DFT-HSE06 gives a substitutional germanium impurity at the aluminum site (GeAl) (site 1 of 2) in rhombohedral Al<sub>2</sub>InP<sub>3</sub> [R3, No. 146] (1 of 16 replaced) a calculated maximum bandgap in the neighbourhood of the Fermi energy of 1.519 eV, a calculated E<sub>gap</sub> (HOMO-LUMO) of 0.339 eV, a net μ<sub>spin</sub> per cell of 1 Bohr magnetons and a maximum atom-resolved spin moment of 0.147 Bohr magnetons. When undoped RuSi (P213) is measured, the band gap is 0.26 eV (electrical transport). LAK predicts that a substitutional zinc impurity at the silicon site (ZnSi) in FeSi-type RuSi [P2<sub>1</sub>3, No. 198] (1 of 16 replaced) has a calculated maximum bandgap in the neighbourhood of the Fermi energy of 0.259 eV and a calculated E<sub>gap</sub> (HOMO-LUMO) of 0.000 eV.